First-principles data

Calculations on rutile GeO2 (space group P42/mnm) with DFT (PBEsol) yield a calculated widest gap near the Fermi level of 1.563 eV and a calculated gap between filled and empty levels of 1.563 eV. In experiments on it, the band gap is 4.68 eV (rutile, 10 K, optical absorption).

Calculations on ordered W$_{0.5}$Mo$_{0.5}$N (space group Pmc2$_{1}$, orthorhombic) with DFT (PBE) (remark: doubtful: it includes the strain energy of another functional's geometry) yield a formation energy of -0.31 eV/atom.